[PBE0] monoclinic Ga4PAs3 (Pc), (010)-plane biaxial strain: +2%: calculated min. direct gap = 2.018 eV; vs measured: Ga4PAs3 (alloy, F-43m): band gap 1.72 eV (film, photoluminescence)
[PBE+U] orthorhombic VFeKF6 (Imma): cell parameter a = 7.235 Å, lattice parameter b = 7.653 Å, length of lattice vector c = 10.65 Å
[PBEsol] cubic AlTi3N (Pm-3m), (001)-plane biaxial strain: -0.75%: volume = 14 A^3/atom
[r²SCAN] HfMoN2 (P-3m1), +0.75% uniaxial strain along [1-100]: cell parameter a = 2.972 Å, length of lattice vector c = 5.746 Å, density = 11.47 g/cc, nearest-neighbor distance averaged over all atoms = 2.231 Å, distance from nitrogen to the closest atom in its first coordination shell = 2.228 Å, maximum distance from N to its first-shell neighbors = 2.244 Å
[HSE06] hexagonal La2O3: calculated VBM–CBM gap = 5.3 eV; vs measured: band gap 6.0 eV (indirect, approximate)
[PBE] NbVO4 (Cmmm): density of electronic states g(E) within roughly 0.2 eV on either side of the Fermi level = 0.557 states/eV per atom, spin polarization P close to the Fermi level = 84.48 %, maximum local spin moment = 1.597 μ_B
[PET-MAD-S 1.6 (machine-learned potential)] monoclinic Ti5HfN6 (C2/m), (010)-plane biaxial strain: -0.8%: volume = 10 A^3/atom
[MEAM (force field)] Cu3Au-type Cu3Pd, (001)-plane biaxial strain: +1%: lowest ω_opt(Γ) (< 0 if imaginary) = 119.0 cm⁻¹
[PBEsol] hexagonal Nb5TaN6 (P-62m), (0001)-plane biaxial strain: -1.6%: perpendicular strain ε⊥ along the (0001) normal = 0.903 %
[PBE] berlinite (AlPO4): volume = 14 A^3/atom; vs measured: volume 12.86 Å³/atom (diffraction)
[MACE-MPA-0 (machine-learned potential)] Mn2RuNbO6 (R3) (remark: not the ground state): lowest ω_opt(Γ) (< 0 if imaginary) = 98.64 cm⁻¹
[SevenNet-0 (machine-learned potential)] orthorhombic Mo2NbTi (Imm2), (001)-plane biaxial strain: -2.25%: ΔE vs. the undeformed cell = 9.786 meV per atom, direction-averaged in-plane stress σip (positive for tension) = -4.295 GPa
[SevenNet-0 (machine-learned potential)] trigonal Mg2STe (P3m1), (0001)-plane biaxial strain: -1%: ΔE vs. the undeformed cell = 1.243 meV per atom, direction-averaged in-plane stress σip (positive for tension) = -0.717 GPa
[PBEsol] tetragonal Al3Ga3Cu2 (P-4m2): ΔHf = 0.0 eV per atom
[CHGNet 0.3.0+D3(BJ) (machine-learned potential)] ε-InSe (P-6m2): volume = 29 A^3/atom
[MACE-MPA-0 (machine-learned potential)] tetragonal BiHgCs2Cl6 (P4/mmm): second-order elastic constant C44 = 3.84 GPa, Poisson's ratio νH in the Hill approximation = 0.334, polycrystalline P-wave velocity = 2.800 km s⁻¹, transverse sound velocity vt of the polycrystalline aggregate = 1.398 km s⁻¹, elastic Debye temperature θD = 141.5 K
[PBE+U] trigonal W2NiCsO8 (P-3m1): cell parameter a = 5.877 Å, length of lattice vector c = 8.196 Å
[LDA] B2 MnPd (Pm-3m): density of electronic states g(E) within roughly 0.4 eV on either side of the Fermi level = 0.625 states/eV per atom, maximum local spin moment = 3.749 μ_B; vs measured: MnPd (P4/mmm): ordered moment 4.4 μB (for Mn, neutron diffraction)
[PBE] NbAlAs2Br2, ultrathin sheet, isotropic in-plane strain of -1.6% (remark: doubtful): ionization energy = 5.2 eV
[PET-OMAD-S+D3(BJ) (machine-learned potential)] corundum-type In2O3 (R-3c), (0001)-plane biaxial strain: +1.2%: ΔE vs. the undeformed cell = 3.262 meV per atom, direction-averaged in-plane stress σip (positive for tension) = 3.524 GPa
[HSE06@PBE] tetragonal TaLuO4 (P-4m2), under an applied pressure of 10 GPa: calculated VBM–CBM gap = 4.5 eV
[rVV10] monoclinic Ge2SSe (P21/c): calculated VBM–CBM gap = 1.1 eV; vs measured: Ge2SSe (alloy, Pnma): band gap 1.38 eV (polarised absorption and photoreflectance)
[PBEsol] tetragonal Al2NiRu (P4/mmm), biaxially strained by -3% in the (001) plane, cell otherwise fixed: lowest ω_opt(Γ) (< 0 if imaginary) = 189.9 cm⁻¹
[PBEsol] cubic PtCo (Pm-3m) (remark: doubtful: the cell is unstable against strain in DFT): second-order elastic constant C11 = 129.7 GPa, second-order elastic constant C12 = 299.0 GPa, second-order elastic constant C44 = 143.6 GPa
[revPBE] PtPdNi2Si4 (Pm): ΔHf = -0.5 eV per atom
[HSE06@PBE] InGa2AlO6 (R3): calculated VBM–CBM gap = 4.3 eV
[HSE06@PBE] hexagonal MgO (P63/mmc): calculated VBM–CBM gap = 4.0 eV; vs measured: MgO (Fm-3m): band gap 7.77 eV
[PBEsol+D3] In3P2As (Cm), Cm order with 50% unlike pairs: ΔHf = -0.2 eV per atom
[PBE] Al2TaNbO8 (C222), at 3 GPa: cell parameter a = 5.393 Å, lattice parameter b = 9.474 Å, length of lattice vector c = 5.393 Å, density = 5.494 g/cc, nearest-neighbor distance averaged over all atoms = 1.933 Å, avg. NN distance at the Al site (4 neighbors) = 1.928 Å
[PBEsol] monoclinic NiCo2FeB2 (Cm), applied [010]–[100] shear of +2.4%: density of electronic states g(E) within roughly 0.2 eV on either side of the Fermi level = 1.044 states/eV per atom, spin polarization P close to the Fermi level = -45.37 %, maximum local spin moment = 1.805 μ_B, ΔE vs. the undeformed cell = 1.685 meV per atom, tangential stress = 2.671 GPa
[PBEsol] PbFCl-type ZrOS, -3% uniaxial deformation along [110]: average lateral strain = 0.797 %
[PBE] orthorhombic Sn2CuAg5 (Pmm2): maximum distance from Ag to its first-shell neighbors = 3.075 Å